Computed values

1. w-BN: DFT-PBE lowest optical phonon at the zone centre (negative if imaginary) 471.7 cm⁻¹, mean electronic relative permittivity 4.623 [experiment: BN (zincblende, F-43m): electronic permittivity = 4.46 (300 K)]
2. marcasite-type RuSb2 (space group Pnnm), -2.4% biaxial strain in the (001) plane: vdW-DF-C09 lowest optical phonon at the zone centre (negative if imaginary) 90.38 cm⁻¹
3. BiSc2AlO6 (space group R3): PET-OMat-S (machine-learned potential) lowest optical phonon at the zone centre (negative if imaginary) 107.0 cm⁻¹
4. hexagonal Al2NP (space group P-6m2): PBE+D3(BJ) lowest optical phonon at the zone centre (negative if imaginary) -278.6 cm⁻¹
5. cubic Ge5C3 (space group P-43m), -1% uniaxial strain along [001]: PET-OMat-S (machine-learned potential) lowest optical phonon at the zone centre (negative if imaginary) 136.2 cm⁻¹
6. wurtzite InN (space group P63mc), -3.6% biaxial strain in the (11-20) plane: DFT-PBE lowest optical phonon at the zone centre (negative if imaginary) 80.18 cm⁻¹
7. BaCdF2Cl2 (space group R-3m): PET-OMAD-S+D3(BJ) (machine-learned potential) lowest optical phonon at the zone centre (negative if imaginary) -138.8 cm⁻¹
8. CdHgTe2 (space group P-4m2), -1% uniaxial strain along [100]: DFT-PBEsol lowest optical phonon at the zone centre (negative if imaginary) 25.09 cm⁻¹
9. RbTlPtI6 (space group F-43m): PET-OMat-S (machine-learned potential) lowest optical phonon at the zone centre (negative if imaginary) -25.42 cm⁻¹
10. tetragonal BaSc2SnO6 (space group P4/mmm): PET-OMat-S (machine-learned potential) lowest optical phonon at the zone centre (negative if imaginary) -168.6 cm⁻¹
11. GeO2 (space group Pnma): DFT-PBE lowest optical phonon at the zone centre (negative if imaginary) 90.40 cm⁻¹, mean electronic relative permittivity 3.499, long-wavelength refractive index (mean over directions) 1.871 [experiment: GeO2 (P42/mnm): electronic permittivity = 4.1 (in the basal plane); GeO2 (quartz, P3121): refractive index = 1.735]
12. Sc3CoBC3 (space group Cm): PET-OMat-S (machine-learned potential) lowest optical phonon at the zone centre (negative if imaginary) 199.2 cm⁻¹